Computed values

1. MgZnSe2 (space group Pmc21), 3 + 3 superlattice: PBEsol ρ 4.246 g/cc, average nearest-neighbor distance 2.483 Å, unit-cell parameter a 12.40 Å, b lattice parameter 7.062 Å, unit cell dimension c 6.636 Å, mean separation ⟨d⟩ between zinc and its 4 closest neighbors 2.454 Å
2. HfSeTe, two-dimensional crystal: PBE work function φ 4.77 eV
3. Zn2AsBr, two-dimensional crystal, 180°-twisted bilayer, Br-on-Br stacking: HSEsol electron affinity 4.18 eV
4. NaAgIn2Se4 (space group Pc), m/n superlattice, m = 2, n = 2: PBEsol volume 28.7 Å3/atom
5. InGaS2, two-dimensional crystal: PBE+D3(BJ) (remark: doubtful) electron affinity 4.21 eV
6. rock-salt AgCl (space group Fm-3m): r2SCAN+D3(BJ) CBM effective mass 0.28 mₑ [experimental value: electron mass = 0.302 m_e]
7. Bi2S3, two-dimensional crystal: r2SCAN+D4 VBM depth below vacuum 6.64 eV
8. KLaSn2O6 (space group P4/mmm): HSE06@PBE theoretical band gap Eg 3.18 eV
9. NbMo3 (space group R-3m): LDA near-Fermi-level density of states (DOS, window half-width ≈ 0.4 eV) 0.530 states/eV per atom
10. Ti4CN (space group I-4m2): r2SCAN near-Fermi-level density of states (DOS, window half-width ≈ 0.4 eV) 0.519 states/eV per atom
11. SnZnTe2, two-dimensional crystal: PBE+D3(BJ) (remark: doubtful) electron affinity 4.61 eV
12. 2H-BaMnO3 (space group P6_3/mmc): r2SCAN (remark: not the ground state) unit-cell parameter a 5.703 Å, unit cell dimension c 4.878 Å, ρ 5.809 g/cc, average nearest-neighbor distance 2.095 Å, mean separation ⟨d⟩ between barium and its 12 closest neighbors 2.953 Å [experimental value: a = 5.7, c = 4.816 Å (295 K, powder X-ray diffraction); BaMnO3 (β, hexagonal, P63/mmc): density = 6.11 g/cm³ (X-ray density)]
13. BiSbTe3, two-dimensional crystal, two monolayers stacked with a 180° twist, tellurium above bismuth: HSE06@PBE (remark: doubtful) electron affinity 4.17 eV
14. cubic perovskite MgRbF3: LDA (remark: doubtful) hole eff. mass (directional harmonic avg.) 2.560 mₑ
15. Ca2N (space group R-3m): optB88-vdW ΔEf -0.94 eV/atom
16. WSiGe (space group Pmmn), m/n superlattice, m = 2, n = 2: r2SCAN near-Fermi-level density of states (DOS, window half-width ≈ 0.4 eV) 0.174 states/eV per atom